Computed values

MoGe (space group P6/mmm) by optB88-vdW → volume 18.6 Å³/atom
tetragonal InGaN2 (space group P-4m2), under biaxial strain of -0.5% in the (001) plane by PBEsol → volume 13.3 Å³/atom
Hf3W3C5 (space group Cm), +0.5% biaxial strain in the (001) plane by r2SCAN → volume 12.3 Å³/atom
rhombohedral CoCO3 (cobaltous carbonate) (space group R-3c) by PBE+U → volume 9.6 Å³/atom [measured: volume 9.39 Å³/atom (diffraction)]